| crystal | symmetry | system | measured | functional | mean atomic volume [Å3/atom] |
|---|---|---|---|---|---|
| MoN | P-62m | - | MoN (P63mc): volume = 10.01 Å³/atom (diffraction) | r2SCAN meta-GGA | 11 |
| ScAgSe2 | P-3m1, #164 | - | - | GGA-PBEsol | 21 |
| In2GaAlSe4 | C2, #5 | - | - | r2SCAN meta-GGA | 28 |
| Sc2PBi | P63/mmc, #194 | (11-20) plane strained biaxially by +1.5% | - | GGA-PBEsol | 22 |
| D022 TaPd3 | - | - | volume = 15.01 Å³/atom (diffraction) | GGA-PBEsol | 15 |
| In4GaAsSb4 | R3m, #160 | under 1.5 GPa pressure | - | HSE06 hybrid DFT | 32 |
| Ga2AlBN4 | P-42m, #111 | - | - | HSE06 hybrid DFT | 10 |
| monoclinic GaTe | - | +4.5% [010] uniaxial strain | unstrained GaTe (C2/m): volume = 29.94 Å³/atom (diffraction) | rVV10 | 32 |
| Y6SnGeC2 | Fm-3m | - | - | MACE-MPA-0 (machine-learned potential) | 23 |
| Ba2AlTaO6 | Fm-3m, #225 | - | - | GGA-PBEsol | 13 |
| TiAsH | F-43m, #216 | - | - | GGA-PBEsol | 15 |
| PtGe | P213, #198 | - | PtGe (Pnma): volume = 16.08 Å³/atom (diffraction) | MACE-MPA-0 (machine-learned potential) | 17 |